Calculated properties

| compound | space group | functional | cell volume per atom [Å³/atom] | measured |
|---|---|---|---|---|
| InLa3S | Pm-3m, No. 221 | PET-OMat-S (machine-learned potential) | 33.4 | - |
| BaSiN2 | I-42d | BLYP | 15.5 | BaSiN2 (Cmce): volume = 15.09 Å³/atom (150 K, diffraction) |
| AlRbS2 | C2/c, No. 15 | PET-MAD-S 1.6 (machine-learned potential) | 28.6 | - |
| Ti2AgAl8 | P4/mmm | vdW-DF3-opt2 | 16.5 | - |
| MgCu2GeO4 | I-4 | MACE-MPA-0 (machine-learned potential) | 12.3 | - |
| TaSiGe | P4/nmm | PET-OMAD-S (machine-learned potential) | 15.8 | - |
| SnHf3O8 | P-43m, No. 215 | DFT-PBEsol | 11.0 | - |
| SrO2 | Immm, No. 71 | MACE-MPA-0 (machine-learned potential) | 15.7 | SrO2 (I4/mmm): volume = 13.76 Å³/atom (diffraction) |